Formation energy: calculated and measured

### GdTe3 (Cmcm)
| source | value | notes |
|---|---|---|
| optB86b-vdW | -0.991 eV/atom | calculated |
| rVV10 | -0.931 eV/atom | calculated |
| optB88-vdW | -0.985 eV/atom | calculated |
| r2SCAN+rVV10 | -1.091 eV/atom | calculated |
| experiment | -385.9 kJ/mol, or -0.9999 eV/atom | formation enthalpy, 298 K, EMF of concentration cells against a GdTe electrode |

### Pd3In7 (Im-3m)
| source | value | notes |
|---|---|---|
| r²SCAN | -0.458 eV/atom | calculated |
| GGA-PBEsol | -0.407 eV/atom | calculated |
| mBEEF | -0.478 eV/atom | calculated |
| PET-OMat-S (machine-learned potential) | -0.378 eV/atom | calculated |
| GGA-PBE | -0.388 eV/atom | calculated |
| experiment | -430 kJ/mol, or -0.4457 eV/atom | formation enthalpy, 300 K, high-temperature direct drop calorimetry |
| experiment | -430 kJ/mol, or -0.446 eV per atom | formation enthalpy, at 300 K, by direct drop calorimetry |

### rhombohedral TiF3
| source | value | notes |
|---|---|---|
| GGA-PBEsol | -3.349 eV/atom | calculated |
| PBE0 | -3.678 eV/atom | calculated |
| r²SCAN | -3.65 eV/atom | calculated |
| LDA | -3.545 eV/atom | calculated |
| GGA-PBE | -3.348 eV/atom | calculated |
| experiment | -1435.5 kJ/mol, or -3.7195 eV/atom | formation enthalpy, 298.15 K |
| experiment | -1435 kJ/mol, or -3.718 eV/atom | formation enthalpy, 298 K |

### α-Na2NpO4
| source | value | notes |
|---|---|---|
| r2SCAN+U | -2.628 eV/atom | calculated |
| r²SCAN | -2.679 eV/atom | calculated |
| experiment | -1763.8 kJ/mol, or -2.6115 eV/atom | formation enthalpy, α, 298.15 K |

### PdF3 (R-3)
| source | value | notes |
|---|---|---|
| HSE | -1.374 eV/atom | calculated |
| GGA-PBE | -1.26 eV/atom | calculated |
| r²SCAN | -1.483 eV/atom | calculated |
| experiment | -967.4 kJ/mol for Pd2F6, or -1.253 eV/atom | formation enthalpy, 298.15 K, fluorine bomb calorimetry |

### α-FeSO4 (Cmcm)
| source | value | notes |
|---|---|---|
| HSE | -1.569 eV/atom | calculated |
| r2SCAN+U | -1.642 eV/atom | calculated |
| the learned potential PET-OMATPES (at r2SCAN's structures), by a learned potential | -1.522 eV/atom | calculated |
| r²SCAN | -1.471 eV/atom | calculated |
| GGA-PBE | -1.231 eV/atom | calculated |
| experiment | -932 kJ/mol, or -1.61 eV/atom | formation enthalpy, powder, 298.15 K, enthalpy of solution |
| experiment | -928.85 kJ/mol, or -1.6045 eV/atom | formation enthalpy, 298 K |

### chalcopyrite CuInS2 (I-42d)
| source | value | notes |
|---|---|---|
| HSE | -0.638 eV/atom | calculated |
| GGA-PBE | -0.495 eV/atom | calculated |
| PBE0 | -0.654 eV/atom | calculated |
| GGA-PBEsol | -0.512 eV/atom | calculated |
| LDA | -0.601 eV/atom | calculated |
| experiment | -222 kJ/mol, or -0.574 eV per atom | formation enthalpy, give or take 0.034, from 902 to 1,110 K, by Knudsen-cell mass spectrometry |
| experiment | -221.7 kJ/mol, or -0.5744 eV/atom | formation enthalpy |

### zinc-blende HgTe
| source | value | notes |
|---|---|---|
| rVV10 | -0.058 eV/atom | calculated |
| GGA-PBE | -0.175 eV/atom | calculated |
| r²SCAN | -0.2 eV/atom | calculated |
| GGA-PBEsol | -0.145 eV/atom | calculated |
| LDA | -0.128 eV/atom | calculated |
| experiment | -33.89 kJ/mol, or -0.1756 eV/atom | formation enthalpy |
| experiment | -7.6 kcal/mol, or -0.165 eV/atom | formation enthalpy, 298 K |
| experiment | -33.9 kJ/mol, or -0.176 eV/atom | formation enthalpy, 298 K |
| experiment | -32.2 kJ/mol, or -0.167 eV/atom | formation enthalpy, cubic, 298 K |

### CdI2-type CoBr2
| source | value | notes |
|---|---|---|
| HSE | -0.98 eV/atom | calculated |
| GGA-PBE | -0.313 eV/atom | calculated |
| PBE0 | -0.989 eV/atom | calculated |
| r²SCAN | -0.653 eV/atom | calculated |
| r2SCAN0 | -1.192 eV/atom | calculated |
| experiment | -220.9 kJ/mol, or -0.7632 eV/atom | formation enthalpy, C6, 298 K |
| experiment | -55.5 kcal/mol, or -0.802 eV/atom | formation enthalpy, 298 K |
| experiment | -216 kJ/mol, or -0.746 eV/atom | formation enthalpy, 298 K |
| experiment | -55 kcal/mol, or -0.795 eV/atom | formation enthalpy, CdI2 type |

### BeAl2O4 (Pnma)
| source | value | notes |
|---|---|---|
| GGA-PBE | -2.928 eV/atom | calculated |
| GGA-PBEsol | -3.037 eV/atom | calculated |
| LDA | -3.341 eV/atom | calculated |
| PBE0 | -3.104 eV/atom | calculated |
| r²SCAN | -3.232 eV/atom | calculated |
| experiment | -2299 kJ/mol, or -3.404 eV/atom | formation enthalpy, orthorhombic |

### Th3P4-type U3As4 (I-43d)
| source | value | notes |
|---|---|---|
| r²SCAN | -1.077 eV/atom | calculated |
| r2SCAN+rVV10 | -1.047 eV/atom | calculated |
| GGA-PBE | -0.766 eV/atom | calculated |
| experiment | -720 kJ/mol, or -1.07 eV/atom | formation enthalpy, 298.15 K |
| experiment | -720 kJ/mol, or -1.066 eV/atom | formation enthalpy, 298 K |

### Cu5Zn8 (I-43m)
| source | value | notes |
|---|---|---|
| PET-OMat-S (machine-learned potential) | -0.097 eV/atom | calculated |
| r²SCAN | -0.126 eV/atom | calculated |
| GGA-PBEsol | -0.122 eV/atom | calculated |
| r2SCAN+rVV10 | -0.129 eV/atom | calculated |
| experiment | -158 kJ/mol, or -0.126 eV/atom | formation enthalpy, 298 K |